Computed values

In the lab, RuAl (Pm-3m) shows a = 2.992 Å (quoted from Fleischer et al.) and a density of 7.87 g/cm³ (CsCl type (B2), theoretical density). Calculations on B2 ruthenium monoaluminide with r2SCAN yield a lattice constant a of 2.983 Å, a D_calc of 8.013 g/cm3, a mean nearest-neighbour (NN) spacing of 2.583 Å and a mean nearest-neighbour (NN) distance of ruthenium for a coordination number of 8 of 2.583 Å.

Calculations on tetragonal CaLa2Si2 (P4/mbm) with r2SCAN yield a lattice constant a of 7.818 Å and a lattice parameter c of 4.533 Å.

Calculations on thallium-site lead in rhombohedral Na2AgTlCl6 (R3) (substitution level 1/4) with r2SCAN yield a lattice constant a of 6.898 Å, a lattice parameter c of 18.54 Å, an average distance from the dopant site to its 6 nearest neighbors of 2.798 Å and a per-atom volume change ΔV/V_0 of 1.141 %.

With r2SCAN, we obtain for orthorhombic ordered ScSe0.75S0.25 (Cmmm) a lattice constant a of 7.664 Å, a b of 10.82 Å and a lattice parameter c of 3.806 Å.

With HSE06, we obtain for vanadium-site ruthenium in orthorhombic Ni3V2O8 (nickel orthovanadate) (Cmce) (substitution level 1/4) a lattice constant a of 5.926 Å, a b of 11.43 Å, a lattice parameter c of 8.264 Å, an average distance from the dopant site to its 4 nearest neighbors of 1.820 Å and a per-atom volume change ΔV/V_0 of 0.756 %.

With PBEsol, we obtain for neptunium-site tantalum in cubic NpAl2 (Fd-3m) (substitution level 1/8) a lattice constant a of 7.585 Å, an average distance from the dopant site to its 16 nearest neighbors of 3.153 Å and a per-atom volume change ΔV/V_0 of -2.287 %.

Calculations on hexagonal Mo3Cr2N5 (P-6m2) with r2SCAN yield a lattice constant a of 2.796 Å and a lattice parameter c of 13.70 Å.

Calculations on Al substituting for Sn (site 1 of 2) in Ge3Sn2SiN8 (Pm) (1 in 4) with r2SCAN yield a lattice constant a of 8.119 Å, a b of 3.122 Å, a lattice parameter c of 8.158 Å, an average distance from the dopant site to its 4 nearest neighbors of 1.848 Å and a per-atom volume change ΔV/V_0 of -2.261 %.

Calculations on germanium-site arsenic (site 1 of 5) in trigonal Sn5Ge5Si2 (P3m1) (substitution level 1/15) with r2SCAN yield a lattice constant a of 4.240 Å, a lattice parameter c of 21.11 Å, an average distance from the dopant site to its 4 nearest neighbors of 2.678 Å and a per-atom volume change ΔV/V_0 of 0.509 %.

Calculations on titanium-site niobium in cubic Laves phase TiCo2 (substitution level 1/8) with r2SCAN yield a lattice constant a of 6.590 Å, an average distance from the dopant site to its 16 nearest neighbors of 2.772 Å and a per-atom volume change ΔV/V_0 of 0.531 %.

With r2SCAN, we obtain for monoclinic ScNiF5 (C2/c) (remark: not the ground state) a lattice constant a of 8.566 Å, a b of 6.356 Å and a lattice parameter c of 7.164 Å.

In experiments on Sr2MnGe2O7 (P-421m), a = 8.24, c = 5.34 Å (melilite type, ceramic). Calculations on tetragonal Sr2MnGe2O7 (P-421m) with r2SCAN yield a lattice constant a of 8.281 Å and a lattice parameter c of 5.317 Å.

Calculations on Ni substituting for Cr (site 1 of 2) in CaCr2HfO6 (R3) (1 in 8) with r2SCAN yield a lattice constant a of 5.290 Å, a lattice parameter c of 13.62 Å, an average distance from the dopant site to its 6 nearest neighbors of 2.066 Å and a per-atom volume change ΔV/V_0 of -0.220 %.

With r2SCAN, we obtain for potassium-site rubidium in tetragonal KCuO (I4/mmm) (substitution level 1/12) a lattice constant a of 9.282 Å, a lattice parameter c of 5.519 Å, an average distance from the dopant site to its 4 nearest neighbors of 2.845 Å and a per-atom volume change ΔV/V_0 of 1.001 %.

Experiment gives TaCo3 (α, Cu3Au type, Pm-3m) a density of 12.25 g/cm³ (X-ray density, metastable phase, X-ray diffraction). Calculations on tetragonal TaCo3 (I4/mmm) with r2SCAN yield a lattice constant a of 3.604 Å, a lattice parameter c of 7.458 Å, a D_calc of 12.26 g/cm3, a mean nearest-neighbour (NN) spacing of 2.549 Å and a smallest interatomic separation of 2.549 Å.

With HSE06, we obtain for monoclinic ordered Cs1.75K0.25CdPb (Cm) (small pair separation) a lattice constant a of 18.02 Å, a b of 14.14 Å, a lattice parameter c of 12.09 Å and a minimum distance between the two potassium atoms of 4.059 Å.

With r2SCAN, we obtain for palladium-site indium (site 1 of 4) in tetragonal VPd9Al2 (P4/mmm) (substitution level 1/36) a lattice constant a of 3.899 Å, a lattice parameter c of 11.54 Å, an average distance from the dopant site to its 12 nearest neighbors of 2.780 Å and a per-atom volume change ΔV/V_0 of 1.289 %.

With r2SCAN, we obtain for Sn substituting for In (site 6 of 6) in In6GaAs7 (Cm) (1 in 18) a lattice constant a of 7.434 Å, a b of 4.298 Å, a lattice parameter c of 24.57 Å, an average distance from the dopant site to its 4 nearest neighbors of 2.656 Å and a per-atom volume change ΔV/V_0 of 0.770 %.

With r2SCAN, we obtain for tetragonal V5Se4 (I4/m) a lattice constant a of 9.262 Å and a lattice parameter c of 3.344 Å.

Calculations on carbon-site silicon (next to 2 Ta and 4 Ti) in tetragonal TaTi4C5 (I4/m) (substitution level 1/15) with r2SCAN yield a lattice constant a of 6.962 Å, a lattice parameter c of 4.432 Å, an average distance from the dopant site to its 6 nearest neighbors of 2.363 Å and a per-atom volume change ΔV/V_0 of 3.785 %.

Calculations on monoclinic ordered InGaS2.5Se0.5 (C2) with r2SCAN yield a lattice constant a of 11.19 Å, a b of 6.435 Å and a lattice parameter c of 6.922 Å.

Calculations on niobium-site strontium in monoclinic InNbO4 (indium orthoniobate) (P2/c) (substitution level 1/4) with r2SCAN yield a lattice constant a of 5.073 Å, a b of 5.878 Å, a lattice parameter c of 5.320 Å, an average distance from the dopant site to its 6 nearest neighbors of 2.468 Å and a per-atom volume change ΔV/V_0 of 9.294 %.

With r2SCAN, we obtain for silicon-site cobalt in chalcopyrite zinc silicon diarsenide (substitution level 1/10) a lattice constant a of 5.577 Å, a lattice parameter c of 10.99 Å, an average distance from the dopant site to its 4 nearest neighbors of 2.310 Å and a per-atom volume change ΔV/V_0 of -0.435 %.

Calculations on GaAl2BAs4 (Pmm2) with r2SCAN yield a lattice constant a of 3.833 Å, a b of 7.714 Å and a lattice parameter c of 5.516 Å.